Calculated properties

ordered NaScSe0.5Te1.5 [C2, No. 5] | DD-RSH-CAM | theoretical direct band gap: 3.563 eV
scheelite-type lead tungstate [I41/a, No. 88], initial space group I41/a | r²SCAN+rVV10 | theoretical direct band gap: 3.763 eV [measured: optical gap 3.8 eV (Urbach fit of room-temperature absorption edge)]